Calculated properties

Tl2Ta2Si3O12 (P213) was studied in r2SCAN, where its net magnetization equals 0.00 μB/atom.
tellurium dioxide (C2/c) was studied in HSE06+D3, where its computed Eg equals 3.85 eV. As measured, TeO2 (P41212) has a band gap of 3.58 eV (powder, 295 K, diffuse reflectance).
Al3MgNOF12 (R3m) was studied in r2SCAN+rVV10, where its crystallographic density Dx equals 2.56 g/cm^3, its energy above the convex hull of competing phases equals 19 meV per atom and its atomization energy per atom equals 5.06 eV/atom.
Within r2SCAN+rVV10, GaAuK2 (R3m) is found to have a Drude plasma frequency for E ∥ a of 5.46 eV, a plasma frequency along the b axis of 5.46 eV, an unscreened plasma frequency along c of 3.10 eV and a largest principal value of the plasma frequency tensor of 5.46 eV.
Within r2SCAN, a (001) slab of ScMgYS4 (Imma) is found to have an ionisation energy of 6.16 eV.
Within r2SCAN+rVV10, W2VSe2S2 (P-1) is found to have a crystallographic density Dx of 8.72 g/cm^3, an energy above the convex hull of competing phases of 168 meV per atom and an atomization energy per atom of 5.43 eV/atom.
A (110) slab of In6Cu3TlSiTe13 (P1) was studied in r2SCAN, where its specific surface energy equals 0.28 J/m^2.
Within PBEsol, trisodium phosphate (Pmn21) is found to have a shear modulus of elasticity of 21 GPa and a Young modulus of 55 GPa.
Within r2SCAN, ZrSn3O8 (P2/m) (temperature: 300) is found to have a lattice thermal conductivity along the c axis at 300 K (BTE, r2SCAN) of 27.10 W/(m·K).
Within r2SCAN, Be2CrTe3 (P2/m) is found to have a V/N of 24.9 Å³/atom.
Within r2SCAN, with independent particles, ScMgRuB6 (Pbam) is found to have an Im(ñ) of the film at 248 nm of 1.85 and a refractive index n of the film at 248 nm of 2.10.
Within r2SCAN+rVV10, ZnCd2AsI3 (Pm) is found to have a V/N of 35.3 Å³/atom.